Simulation summary

With GGA-PBEsol, we obtain for MgCdTe2 (R3m, No. 160) (-3% biaxial strain parallel to (0001), zero out-of-plane strain) a mean electron effective mass of 0.12 m_e.

With GGA-PBE, we obtain for L10 TiGa a formation energy of -0.46 eV/atom.

Calculations on SnZrNb2S8 (P3m1, No. 156) (ε_biax = +0.8% in the (0001) plane) with DFT-LDA yield a density of states within about 0.4 eV of the Fermi level of 0.356 states/eV per atom.

With r²SCAN, we obtain for SnSi3Ge4 (Pm, No. 6) (remark: doubtful: it includes the strain energy of another functional's geometry) a formation energy of 0.09 eV/atom.

With GGA-PBE, we obtain for MoCoCu2 (Amm2) a density of states within about 0.2 eV of the Fermi level of 0.866 states/eV per atom, a spin polarisation near the Fermi level of -19.81 % and a largest spin moment on one atom of 0.566 μB.

Calculations on Hf3Si2 (P63/mmc, No. 194) with GGA-PBE yield a formation energy of -0.13 eV/atom.

Calculations on Ru4GeSi3 (R3, No. 146) with PET-OMat-S (machine-learned potential) yield a lowest optical phonon at the zone centre (negative if imaginary) of 135.4 cm⁻¹.

In the lab, BaTiO3 (Pm-3m) shows a volume of 13.14 Å³/atom (298 K, diffraction). With r²SCAN, we obtain for cubic BTO a volume of 12.8 Å³/atom.

In the lab, HfTa4C5 (Fm-3m) shows a Young's modulus of 459 GPa (ceramic, hot-pressed, 6.6% porosity). Calculations on HfTa4C5 (tetratantalum hafnium pentacarbide) (C2/m, No. 12) with PET-OMAD-S (machine-learned potential) yield a shear modulus (Hill average) of 160.9 GPa, a Young's modulus (Hill average) of 407.5 GPa, a Poisson's ratio (Hill average) of 0.267, a longitudinal speed of sound in a polycrystal of 5.940 km/s, a transverse speed of sound in a polycrystal of 3.351 km/s and an elastic Debye temperature of 496.7 K.

Calculations on SnGeSi6 (Amm2) (-0.8% uniaxial strain along [010]) with r²SCAN yield a longest distance from Sn to its first shell of neighbours of 2.530 Å and a mean transverse strain of 0.164 %.

With GGA-PBEsol, we obtain for Mn2Co3Ni3 (Pmm2, No. 25) a longest distance from Ni to its first shell of neighbours of 2.486 Å.

When CrFeAs (P-62m) is measured, the ordered moment is 1.38 μB (single crystal, for Cr, 2.5 K, single-crystal neutron diffraction). With GGA-PBE, we obtain for CrFeAs (P-62m, No. 189) (remark: not the ground state) a density of states within about 0.2 eV of the Fermi level of 0.925 states/eV per atom, a spin polarisation near the Fermi level of 26.51 % and a largest spin moment on one atom of 2.392 μB.

Calculations on MgGeN2 (magnesium germanium nitride) (P3m1, No. 156) (ε_biax = +2% in the (0001) plane) with GGA-PBEsol yield an energy relative to the unstrained cell of 8.718 meV/atom and a mean in-plane stress, positive in tension of 5.731 GPa.

With GGA-PBE, we obtain for NbCr3C4 (C2/m, No. 12) (in the ferromagnetic phase) a density of states within about 0.4 eV of the Fermi level of 0.660 states/eV per atom, a spin polarisation near the Fermi level of 33.23 % and a largest spin moment on one atom of 1.642 μB.

With PET-OMat-S (machine-learned potential), we obtain for YHfN2 (P4/mmm, No. 123) an elastic constant C44 of 137.4 GPa, a Poisson's ratio (Hill average) of 0.214, a longitudinal speed of sound in a polycrystal of 6.459 km/s, a transverse speed of sound in a polycrystal of 3.896 km/s and an elastic Debye temperature of 545.7 K.

Experiment gives AgInO2 (R-3m) a smallest direct gap of 3.0 eV (3-layer polytype, powder, diffuse reflectance). With GW (G0W0 from PBE), we obtain for delafossite silver indium oxide a calculated smallest direct gap of 1.968 eV.

Calculations on RbRu2Ge2 (Fddd) (+1% biaxial strain in the (100) plane) with GGA-PBE yield a calculated band gap of 0.00 eV.

Experimentally, PbTiO3 (P4mm) has a volume of 12.68 Å³/atom (298 K, diffraction). With GGA-PBEsol, we obtain for tetragonal PTO a volume of 12.6 Å³/atom.

Calculations on ScAlN2 (I41/amd) (-0.8% biaxial strain in the (001) plane) with SevenNet-0 (machine-learned potential) yield an energy relative to the unstrained cell of 1.681 meV/atom and a mean in-plane stress, positive in tension of -3.367 GPa.

With PET-OMat-S (machine-learned potential), we obtain for CdAl4As4S (R3m, No. 160) a lowest optical phonon at the zone centre (negative if imaginary) of 40.84 cm⁻¹.

Calculations on YNbO4 (yttrium niobate) (P2/c, No. 13) with DFT-LDA (remark: doubtful: it includes the strain energy of another functional's geometry) yield a formation energy of -3.57 eV/atom.

Calculations on HfW2MoO8 (P2/m, No. 10) with AM05 yield a density of states within about 0.4 eV of the Fermi level of 0.389 states/eV per atom.

Calculations on γ-alane (ε_biax = -3% in the (010) plane) with PET-OMat-S+D3(BJ) (machine-learned potential) yield an energy relative to the unstrained cell of 5.427 meV/atom and a mean in-plane stress, positive in tension of -3.161 GPa.

Calculations on Ni4InBi (F-43m) with WC yield a density of states within about 0.2 eV of the Fermi level of 0.667 states/eV per atom and a largest spin moment on one atom of 0.000 μB.